Computed values

SmTlSe2 [R-3m] / PBEsol+U / volume per atom 29 Å³ per atom
Ir3Ga2Al(101) surface [P4/mmm], 8.6 Å film / MS1 (remark: doubtful: it includes the strain energy of another functional's geometry) / surface formation energy 2.3 J m⁻²
TiTa2NbCo8 [Pmm2], neutral titanium antisite on the tantalum site (next to 12 Co, 2 Ta and 2 Ti), 24-atom cell / WC / near-Fermi-level density of states (DOS, window half-width ≈ 0.4 eV) 1.516 states/eV per atom / spin polarization near the Fermi level -16.31 % / total spin moment per cell 7.114 Bohr magnetons / highest spin magnetic moment among all atomic sites 0.567 Bohr magnetons
Ru3Mo3Ni2 [P4mm] / N12 / near-Fermi-level density of states (DOS, window half-width ≈ 0.4 eV) 0.896 states/eV per atom
Zr3MoC2N2 [P1], neutral C vacancy (next to 1 Mo and 5 Zr), 32-atom cell, from the pure elements / DFT-PBEsol / ΔEf 1.3 eV
lanthanum orthoantimonate [C2/c], strontium at the lanthanum position, 1 in 8 / DFT-r2SCAN / lattice parameter a 7.209 Å / b-axis length 11.35 Å / unit-cell parameter c 5.109 Å / avg. dopant–NN distance (8 neighbors) 2.596 Å / per-atom volume change ΔV/V0 0.258 %
FePt2Ga [I4/mmm] / MACE-MPA-0 (machine-learned potential) / single-crystal elastic constant C44 64.06 GPa / Poisson's ratio from the Hill-averaged bulk and shear moduli 0.364 / longitudinal sound velocity vl (polycrystalline) 4.154 km/s / polycrystalline shear wave velocity 1.919 km/s / elastic Debye temperature θD 263.4 K
zinc-blende ScN [F-43m] / DD-RSH-CAM / theoretical band gap 4.1 eV; vs measured: ScN (rock salt, Fm-3m): band gap = 1.2 eV (ARPES)
La4SbSe2S [Imma], (110) surface, 15.2 Å film / vdW-DF3-opt1 (remark: doubtful) / near-Fermi-level density of states (DOS, window half-width ≈ 0.2 eV) 0.499 states/eV per atom
VMn5Ga4(110) surface [P4/mmm], 4.0 Å film / DFT (LDA) (remark: doubtful) / near-Fermi-level density of states (DOS, window half-width ≈ 0.2 eV) 0.882 states/eV per atom / spin polarization near the Fermi level -47.67 % / highest spin magnetic moment among all atomic sites 3.461 Bohr magnetons
SrGeF(11-20) surface [R-3m], 4.1 Å film / PET-MAD-S 1.6 (machine-learned potential) / surface formation energy 0.7 J m⁻²
ordered ScTa0.5Nb0.5O4 [Immm] / DFT-r2SCAN / volume per atom 12 Å³ per atom
ordered Hf2In0.5Ga0.5 [P4/mcc] / HISS / near-Fermi-level density of states (DOS, window half-width ≈ 0.4 eV) 0.688 states/eV per atom
Mg3Rh2PdIn3 [P-62m] / optB88-vdW / near-Fermi-level density of states (DOS, window half-width ≈ 0.4 eV) 0.442 states/eV per atom
Ca2LaRh [Cmcm] / DFT-r2SCAN / formation enthalpy -0.4 eV/atom
Y5Si3 [P63/mcm], zirconium at the yttrium position (8-fold site), 1 in 20 / DFT-PBEsol / energy of substitution 0.1 eV